First-principles data

In the lab, Ba (Im-3m) shows a Poisson's ratio of 0.28 (bcc), a longitudinal speed of sound of 2.08 km/s (bcc, 293 K), a transverse speed of sound of 1160 m/s (W type (bcc)) and a Debye temperature of 111 K (compiled low-temperature limit). We ran PET-OMAD-S (machine-learned potential) on Ba in Im-3m and found that its ν (Hill average) is 0.195, its aggregate compressional wave velocity V_P is 1.881 km s⁻¹, its shear sound speed (polycrystalline) is 1.158 km s⁻¹ and its θ_D from the mean sound velocity is 98.16 K.
When AlBP2 in P-4m2 is calculated with PET-OMat-S (machine-learned potential) (remark: doubtful: the cell and its end members may not have kept one structure), the BP–AlP mixing energy (F-43m endmembers as reference) is 258.0 meV/atom.
We ran LAK on D022 VAl3 (+2% biaxial strain in the (001) plane) and found that its ⟨v_F⟩ is 2.248 10⁵ m/s.
We ran TPSS on MgBe2N2 in P-3m1 (+1% uniaxial strain along [0001], other dimensions held) and found that its total energy per atom referenced to zero strain is 0.897 meV/atom and its tension-positive uniaxial stress is 3.897 GPa.
When nitratine (NaNO3) (at 7.5 GPa) is calculated with DFT (LDA), the calculated smallest valence-to-conduction band gap at the same k-point is 3.412 eV.
We ran PET-OMAD-S (machine-learned potential) on ordered Hg0.5Zn0.5Se0.5Te0.5 in R3m and found that its bulk modulus B is 47 GPa.
Measurements on unstrained InP (F-43m) find a band gap of 1.35 eV (300 K). We ran GW (G₀W₀@PBE) on zinc-blende InP in F-43m (-1.5% uniaxial strain along [111], other dimensions held) and found that its calculated smallest valence-to-conduction band gap at the same k-point is 1.324 eV.
When BaAg2As2 in I4/mmm (on the lattice of BaPd2As2) is calculated with DFT-r2SCAN, the density of electronic states g(E) within roughly 0.2 eV on either side of the Fermi level is 0.258 states/eV per atom, the isotropically averaged Drude plasma energy is 2.656 eV, the unscreened plasma energy in the basal plane is 2.624 eV, the Drude plasma energy ħω_p along the c axis is 2.719 eV, the orientation-averaged ρλ product is 36.64 10⁻¹⁶ Ω m² and the basal-plane ρλ is 40.58 10⁻¹⁶ Ω m².
We ran optB88-vdW on rorisite (CaFCl) in P4/nmm (+3% biaxial strain in the (001) plane) and found that its calculated smallest valence-to-conduction band gap at the same k-point is 5.933 eV.
Experimentally, CaF2 (Fm-3m) at ambient pressure has a density of 3.18 g/cm³ (natural). Experimentally, CaF2 (cubic, Fm-3m) at ambient pressure has a = 5.46 Å. When CaF2 in Fm-3m (at 5 GPa) is calculated with DFT-PBEsol, the a-axis lattice constant is 5.335 Å, the crystal density is 3.415 g/cm3, the mean nearest-neighbor separation is 2.310 Å, the shortest Ca–X distance (X in the first shell) is 2.310 Å, the maximum distance from Ca to its first-shell neighbors is 2.310 Å and the (V − V_0)/V_0 is -4.962 %.
We ran DFT-PBEsol on W3Ta in P42/mmc (on the lattice of W3Mo) and found that its phonon-limited basal-plane resistivity at 300 K is 24.44 μΩ·cm, its c-axis electron-phonon resistivity at 300 K is 24.84 μΩ·cm, its electron-phonon interaction constant lambda is 0.474 and its 300 K electron mean free path is 5.802 nm.
When TaWMoP3 in P-6 is calculated with DFT-PBEsol, the density of electronic states g(E) within roughly 0.2 eV on either side of the Fermi level is 0.321 states/eV per atom, the modulus of rigidity (Hill average) is 142.6 GPa, the Young's modulus E in the Hill approximation is 356.2 GPa, the elastic modulus C11 is 349.6 GPa, the elastic modulus C12 is 132.3 GPa and the elastic modulus C13 is 180.3 GPa.
In the lab, LiCl (Fm-3m) at ambient pressure shows a band gap of 9.4 eV. When B1 LiCl (at 4 GPa) is calculated with GW (G₀W₀@PBE), the calculated E_gap is 9.5 eV.
We ran DFT-PBEsol on Mo2NP in P-6m2 and found that its crystal density is 8.280 g/cm3, its mean nearest-neighbor separation is 2.258 Å, its a-axis lattice constant is 2.989 Å, its c lattice constant is 6.142 Å and its average distance from the N site to its 6 nearest neighbors is 2.203 Å.
In experiments on AlP (F-43m), the band gap is 2.43 eV (zincblende, 300 K, indirect). We ran HSE06@PBE on zinc-blende AlP in F-43m and found that its calculated E_gap is 2.3 eV.
We ran DFT-r2SCAN on TiTaGe2 in P4/mmm (remark: doubtful) and found that its ⟨v_F⟩ is 4.434 10⁵ m/s.
As measured, SiC (2H, P63mc) at ambient pressure has a band gap of 3.3 eV. When 2H-SiC (at 6 GPa) is calculated with DFT-PBEsol, the calculated E_gap is 2.1 eV.
As measured, ZnTe (F-43m) at ambient pressure has a band gap of 2.26 eV. We ran PBE0@PBE on ZnTe (at 1 GPa) and found that its calculated E_gap is 3.0 eV.
We ran PET-OMAD-S (machine-learned potential) on SrMg2 Laves phase and found that its bulk modulus B is 24 GPa.
We ran DFT-PBEsol on Cs2SnBr2Cl4 in I4/mmm (remark: doubtful: the cell and its end members may not have kept one structure) and found that its Cs2SnCl6–Cs2SnBr6 mixing energy (Fm-3m endmembers as reference) is 3.386 meV/atom.
When TiNb2B6 in R-3m is calculated with PET-OMAD-S (machine-learned potential), the mean atomic volume is 9 Å³/atom.
When ScTiN2 in P4/mmm is calculated with DFT-PBEsol, the mean atomic volume is 10 Å³/atom.
We ran DFT-PBEsol on hcp Li in P6_3/mmc (-3% uniaxial strain along [0001]) (remark: doubtful: the k-mesh, or the interpolation on it, may be too coarse) and found that its total energy per atom referenced to zero strain is 2.048 meV/atom and its tension-positive uniaxial stress is -0.569 GPa.
We ran DFT-r2SCAN on PtCu2Al in Fm-3m and found that its density of electronic states g(E) within roughly 0.2 eV on either side of the Fermi level is 0.303 states/eV per atom, its ⟨v_F⟩ is 10.76 10⁵ m/s, its isotropically averaged Drude plasma energy is 8.460 eV and its orientation-averaged ρλ product is 7.454 10⁻¹⁶ Ω m².